{"formula": "SnWO4 (tin tungstate)", "sg": "P21/c, #14", "xc": "r2SCAN", "width of the photon-energy interval showing hyperbolic behaviour [eV]": 0.00, "CIELAB chroma C*ab": 16, "CIELAB lightness": 51, "a*": 0.00, "CIELAB yellow-blue coordinate b*": 16, "minimum plasma energy over polarizations [eV]": 0.21}
{"formula": "Ca1 Cu2 O4", "sg": "I41/a, #88", "xc": "r2SCAN+U with independent particles and r2SCAN+U's gap, where absorption reaches 1 per μm", "remark": "0.35 eV above the gap", "optical absorption edge taken at α = 1 μm⁻¹ [eV]": 1.36}
{"formula": "ordered WSe1.5S0.5", "sg": "P3m1, #156", "xc": "HSE06", "theoretical bandgap energy [eV]": 1.42}
{"formula": "K2 O3 Sn2", "sg": "I213, #199", "xc": "r2SCAN+rVV10", "B0 [GPa]": 30}
{"formula": "BaHfSe3", "sg": "Pbca", "xc": "r2SCAN", "theoretical bandgap energy [eV]": 0.46}
{"formula": "Ti2O3", "sg": "Pbcn", "xc": "r2SCAN+U", "theoretical Kane energy at the minimum direct band gap [eV]": 0.05, "theoretical blueshift of the optical absorption onset from the electronic band gap [eV]": 0.06, "optical birefringence at 589 nm": 0.151, "refractive index at 589 nm": 2.44}
{"formula": "F5 Sr1 V1", "sg": "P21/c, #14", "xc": "r2SCAN+U", "B0 [GPa]": 65}
{"formula": "Al1 As1 Cd1 Ge3 S1 Si3", "sg": "R3m, #160", "xc": "r2SCAN", "formation energy [eV/atom]": -0.26}
{"formula": "Cd3ZnS4", "sg": "I-42m", "case": "bands: hse06, direction: fastest, kelvin: 300, field: 100, length: 50", "xc": "ensemble Monte Carlo (on r2SCAN's valleys corrected by HSE06)", "electron ⟨v⟩ over the first 50 nm travelled at F = 100 kV/cm [10⁷ cm/s]": 2.40, "electron drift mobility in the field direction from Monte Carlo simulation [cm²/(V s)]": 530}
{"formula": "FeTe2 (iron ditelluride)", "sg": "Pa-3, #205", "xc": "r2SCAN", "crystallographic density Dx [g/cm^3]": 6.97, "energy relative to competing phases [meV per atom]": 47, "cohesion energy [eV/atom]": 3.11, "DOS at the Fermi level [per eV per atom]": 0.46, "measured": "FeTe2 (Pnnm): density = 8.094 g/cm³ (300 K), cohesive energy = 3.02 eV per atom (atomization enthalpy at 298 K, from formation enthalpy)"}
{"formula": "LiIn3AlP3TeS", "sg": "Imm2", "case": "temperature: 300", "xc": "Boltzmann equation in PET-MAD, on a structure that the potential relaxed and DFT didn't", "orientationally averaged κph at T = 300 K from the BTE with MLIP force constants [W m-1 K-1]": 12.97, "lattice contribution to the thermal conductivity at 300 K, maximum over all directions (Boltzmann transport, machine-learnt potential) [W m-1 K-1]": 19.17, "MLIP-BTE phonon thermal conductivity at 300 K, minimised over all directions [W m-1 K-1]": 3.71, "κL,max/κL,min at 300 K (MLIP, BTE)": 5.17, "average isotopically pure lattice thermal conductivity at 300 K (BTE, machine-learning potential) [W m-1 K-1]": 13.44, "average phonon linewidth as a percentage of frequency at 300 K from a BTE calculation with a machine learning potential (MLP) [%]": 0.56}
{"formula": "layered trirutile LiNbMoO6", "xc": "r2SCANh", "theoretical bandgap energy [eV]": 3.30}
{"formula": "H1 Se1 Y1", "sg": "P-6m2, #187", "xc": "r2SCAN", "mean atomic volume [Å³ per atom]": 16.7}
{"formula": "CaB2O4", "sg": "Pbcn", "xc": "r2SCAN", "mean atomic volume [Å³ per atom]": 11.0, "measured": "volume = 10.98 Å³/atom (diffraction)"}
{"formula": "chalcopyrite MgSiN2", "sg": "I-42d", "xc": "r2SCAN", "crystallographic density Dx [g/cm^3]": 3.17, "energy relative to competing phases [meV per atom]": 33, "cohesion energy [eV/atom]": 5.32, "measured": "MgSiN2 (Pna21): density = 3.12 g/cm³ (X-ray density, X-ray powder diffraction)"}
{"formula": "Mg2Ni4SiO8", "sg": "I4/mmm", "xc": "r2SCAN+U", "crystallographic density Dx [g/cm^3]": 5.13, "energy relative to competing phases [meV per atom]": 37}